First-principles data

formula & symmetry & case & theory & remark & result & observed \\
\hline
VMoCu10 & C2/m & - & MACE-MPA-0 (machine-learned potential) & - & ΔEf 0.20 eV per atom & - \\
Cu2 Fe1 Pt1 & No. 119 & (100) facet, 7.4 Å thick film & HSE06 hybrid DFT & - & DOS within ~0.2 eV of EF 0.259 states/eV per atom; near-EF spin polarization -8.53 %; largest local magnetic moment (spin contribution) 3.530 Bohr magnetons & - \\
Mo1 Nb2 Si2 & No. 127 & Cr dopant on a Mo site (Cr(Mo)), 1/6 substitution & vdW-DF & doubtful: it includes the strain energy of another functional's geometry & substitutional energy 0.29 eV & - \\
Mo1 Zr5 & No. 123 & (110) facet, 7.0 Å thick film & r2SCAN meta-GGA & - & ⟨dNN⟩ 2.914 Å; vertical distance between the film's topmost and bottommost nuclei 4.604 Å; minimum atomic pair distance r_min 2.782 Å & - \\
Zr3NbN4 & R-3m & - & SG4 & - & DOS within ~0.4 eV of EF 0.363 states/eV per atom & - \\
zinc-blende beryllium selenide & - & P dopant on a Be site (P(Be)), 1/27 substitution & GGA-PBEsol & doubtful: the moment doesn't fit the electron count, so bands are partly filled on this k-mesh & net spin magnetisation per cell 0.517 Bohr magnetons; largest local magnetic moment (spin contribution) 0.168 Bohr magnetons & - \\
FeCo5 & P4/mmm & (110) surface, 5.2 Å film & HSE06 hybrid DFT & doubtful: the cells may be in different spin or electronic states, so their differences needn't come from the stated change & DOS within ~0.2 eV of EF 0.288 states/eV per atom; near-EF spin polarization -17.13 %; largest local magnetic moment (spin contribution) 3.343 Bohr magnetons & - \\
F6 K3 Zn1 & No. 2 & O dopant on a F site (O(F)) (site 1 of 3), 1/18 substitution & GGA-PBEsol & - & substitutional energy 2.09 eV & - \\
Si2 Ta2 W1 & No. 127 & neutral Ta antisite on the W site (Ta(W)), 30-atom host supercell, chemical potentials taken from the elemental phases & r2SCAN+SOC & - & ΔEf -0.75 eV & - \\
Ag1 Al3 Ta2 & No. 194 & (10-10) facet, 9.0 Å thick film & r2SCAN meta-GGA & - & electron work function 4.30 eV & - \\
Mo2 S6 Te2 W1 Zr1 & No. 8 & - & PET-MAD-S 1.6 (machine-learned potential) & doubtful: it includes the strain energy of another functional's geometry & ΔH_mix relative to W3ZrS6Te2 (Imm2) and Mo3ZrS6Te2 (Imm2) 6.492 meV/atom & - \\
Bi2 Sb2 Sc2 Te9 & - & two-dimensional crystal & HSE06 hybrid DFT & - & theoretical widest DOS gap near the Fermi level EF 1.402 eV; theoretical energy of the lowest unoccupied state relative to the highest occupied state 1.402 eV & - \\
As1 In5 P2 Sb2 & No. 44 & (100) facet, 8.7 Å thick film & r2SCAN meta-GGA & - & theoretical bandgap energy 1.28 eV & - \\
Rb2Mg3GeP4 & C222 & Si substituting for P, 1 in 16 & r2SCAN meta-GGA & - & substitutional energy 2.46 eV & - \\
Al1 Ca1 Ga2 Mg1 & No. 119 & - & r2SCAN+rVV10 & - & DOS within ~0.2 eV of EF 0.217 states/eV per atom & - \\
Ga1 Mn1 Ni1 Pd1 & No. 119 & (100) facet, 5.7 Å thick film & r2SCAN+rVV10 & - & electron work function 4.39 eV & - \\
B2 YAl & - & - & r2SCAN meta-GGA & - & DOS within ~0.4 eV of EF 0.390 states/eV per atom; shear modulus (VRH average) 39.28 GPa; VRH-averaged elastic modulus E 98.41 GPa; C11 87.20 GPa; C12 55.84 GPa; C44 71.36 GPa & - \\
B1 Cr1 Zr1 & No. 129 & (001) facet, 13.4 Å thick film & GGA-PBEsol & - & surface energy σ 1.94 J/m² & - \\
Si1 Ti1 Zr1 & - & (001) slab, about 7 Å thick, orientation given in the ordered crystal's axes, with vanadium in place of the outermost zirconium & GGA-PBEsol & - & theoretical bandgap energy 0.00 eV & - \\
Na5AuCl4 & C2/m & - & SOGGA & - & atomic volume 22.7 Å³ per atom & - \\
Pt2 W1 & No. 63 & (001) facet, 6.8 Å thick film & r2SCAN meta-GGA & - & electron work function 5.32 eV & - \\
ordered Ga0.7Al0.3 & No. 2 & neutral O in an interstitial position (O(i)), 30 atoms per supercell & r2SCAN meta-GGA & - & greatest distance moved by any host atom 0.261 Å & - \\
Cu1 Ni3 Ti2 & No. 164 & neutral Ni antisite on the Ti site (Ni(Ti)), 36-atom host supercell, chemical potentials taken from the elemental phases & r2SCAN meta-GGA & doubtful: a reported test of magnetic order or of stability may not show what is said of it & ΔEf 0.25 eV & - \\
Nowotny–Juza lithium zinc arsenide & - & (110) facet, 4.2 Å thick film & rev-vdW-DF2 & - & electron affinity χ 3.07 eV & - \\
alpha-cristobalite germanium oxide & - & (100) facet, 5.0 Å thick film & r2SCAN+rVV10 & - & electron affinity χ 4.47 eV & - \\
Ag1 La1 O1 Se1 & No. 129 & - & HSE06 hybrid DFT & - & lattice parameter along the a axis 4.132 Å; c-axis length 9.405 Å; density ρ 7.070 g/cm3; ⟨dNN⟩ 2.577 Å; minimum atomic pair distance r_min 2.385 Å & a = 4.125, c = 9.3 Å \\
MgCd2ZnO4 & Cm & Al substituting for Mg (site 1 of 2), 1 in 4 & PBEsol+D3(BJ) & - & theoretical widest DOS gap near the Fermi level EF 0.329 eV; theoretical energy of the lowest unoccupied state relative to the highest occupied state 0.000 eV & - \\
In5 Sr1 & No. 65 & - & HSE06 hybrid DFT & - & theoretical bandgap energy 0.00 eV & - \\
Cr1 Mo1 W1 & - & (100) slab, ca. 9 Å thick, in the ordered crystal's own setting & GGA-PBEsol & - & electron work function 4.20 eV & - \\
TaW4Mo & P21/m & Sc substituting for Ta, 1 in 4 & r2SCAN+SOC & - & DOS within ~0.4 eV of EF 0.430 states/eV per atom & - \\
C1 Se5 Y6 & No. 12 & - & GGA-PBEsol & - & atomic volume 22.0 Å³ per atom & - \\
Cu3 Ni3 Sn2 & No. 47 & - & HSE06 hybrid DFT & - & DOS within ~0.4 eV of EF 0.348 states/eV per atom & - \\